YScAl4N6 in Cm, monoclinic was studied in PET-MAD-S 1.6 (machine-learned potential), where its formation energy from the elements equals -1.48 eV per atom.

Within AM05, Pb6Zn2Se3Te5 in Amm2, orthorhombic is found to have a formation energy from the elements of -0.34 eV per atom.

Within DFT (PBEsol), Ta3Ge4Si2 in C2 is found to have a formation energy from the elements of -0.39 eV per atom.

Within DFT (PBE), Mg3Cd2ZnO6 in C2/m is found to have a formation energy from the elements of -1.83 eV per atom.

Within PBE+D3, InAlO3 in R3c (remark: doubtful: it includes the strain energy of another functional's geometry) is found to have a formation energy from the elements of -2.28 eV per atom.

Within PET-OMat-S (machine-learned potential), RuIr2NiSi8 in Pmmm, orthorhombic is found to have a formation energy from the elements of -0.42 eV per atom.

Within DFT-LDA, 1T-VTe2 (remark: doubtful: it includes the strain energy of another functional's geometry) is found to have a formation energy from the elements of -0.30 eV per atom.

HgZnSSe in R3m, rhombohedral was studied in DFT (PBEsol), where its formation energy from the elements equals -0.46 eV per atom.

Sr2RuSnO6 in I4/m, tetragonal was studied in DFT (PBE) (remark: not the ground state), where its formation energy from the elements equals -1.96 eV per atom.

Within DFT (PBE), W3Si4Ge2 in Fmm2 is found to have a formation energy from the elements of -0.18 eV per atom.

K4AgAuBi2 in C2/m, monoclinic was studied in DFT (PBE), where its formation energy from the elements equals -0.39 eV per atom.

Within PET-MAD-S 1.6 (machine-learned potential), Ge5Si3C4 in Pm, monoclinic is found to have a formation energy from the elements of 0.45 eV per atom.

Ca2Cd6SiGe in P4mm was studied in revPBE+D3(BJ) (remark: doubtful: it includes the strain energy of another functional's geometry), where its formation energy from the elements equals -0.13 eV per atom.

Within r2SCAN meta-GGA, PbSiGeC in I212121, orthorhombic (remark: doubtful: it includes the strain energy of another functional's geometry) is found to have a formation energy from the elements of 0.56 eV per atom.

Within PBE+D3(BJ), InGaTe2 in P-6m2, hexagonal is found to have a formation energy from the elements of -0.28 eV per atom.

Within MACE-MPA-0 (machine-learned potential), Pb3Se2Te in Immm, orthorhombic is found to have a formation energy from the elements of -0.51 eV per atom.

A sheet of LaOI in P4/nmm (1 layer) was studied in r2SCAN+D3(BJ), where its formation energy from the elements equals -3.22 eV per atom.

A 2D form of In3Ga3Se2Te4 in Cm, monoclinic (1 ML) was studied in r2SCAN+D3(BJ), where its formation energy from the elements equals -0.42 eV per atom.

CdZnGe2O6 in R3 was studied in DFT (PBE), where its formation energy from the elements equals -1.46 eV per atom.

Within PET-OMAD-S (machine-learned potential), ScAl4GaN6 in Cm, monoclinic is found to have a formation energy from the elements of -1.25 eV per atom.

A 2D form of Sn2GeSe6 in P-31m, trigonal (1 ML) was studied in PBE+D3(BJ), where its formation energy from the elements equals -0.19 eV per atom.

As measured, HfO2 (P21/c) has a formation enthalpy of -1113 kJ/mol, or -3.845 eV/atom (monoclinic, 298 K). monoclinic HfO2 in P21/c, monoclinic was studied in SevenNet-l3i5+D3(BJ) (machine-learned potential), where its formation energy from the elements equals -3.63 eV per atom.

Within SCAN, PtPdNi2Si3Ge in Pm (remark: doubtful: it includes the strain energy of another functional's geometry) is found to have a formation energy from the elements of -0.58 eV per atom.

cubic double perovskite Ba2YNbO6 was studied in r2SCAN meta-GGA, where its formation energy from the elements equals -3.45 eV per atom.

Measurements on TiH2 (Fm-3m) find a formation enthalpy of -144.4 kJ/mol, or -0.4987 eV/atom (powder, experimental value quoted from a compilation). delta-TiH2 in Fm-3m, cubic was studied in optB88-vdW, where its formation energy from the elements equals -0.52 eV per atom.

Within PET-OMat-S (machine-learned potential), TlSbPBr in R3m is found to have a formation energy from the elements of -0.32 eV per atom.

Experimentally, Si3N4 (P63/m) has a formation enthalpy of -828 kJ/mol, or -1.226 eV/atom (powder, 298.15 K, fluorine combustion calorimetry). Within PW91, β-Si3N4 (remark: doubtful: it includes the strain energy of another functional's geometry) is found to have a formation energy from the elements of -1.05 eV per atom.

Measurements on Ti2N (P42/mnm) find a formation enthalpy of -397.4 kJ/mol (handbook value quoted as experimental). ε-Ti2N in P42/mnm was studied in DFT-LDA (remark: doubtful: it includes the strain energy of another functional's geometry), where its formation energy from the elements equals -1.78 eV per atom.

Experimentally, NiSi (Pnma) has a formation enthalpy of -86.3 kJ/mol. MnP-type NiSi in Pnma, orthorhombic was studied in DFT (PBE), where its formation energy from the elements equals -0.51 eV per atom.

Within DFT (PBEsol), HfZrO4 in I41/a, tetragonal is found to have a formation energy from the elements of -3.59 eV per atom.

Within DFT (PBEsol), B6AsN5 in P31m is found to have a formation energy from the elements of -0.70 eV per atom.

Within vdW-DF2, a 2D form of WMoTe4 in Cm, monoclinic (1 ML) (remark: doubtful: it includes the strain energy of another functional's geometry) is found to have a formation energy from the elements of 0.24 eV per atom.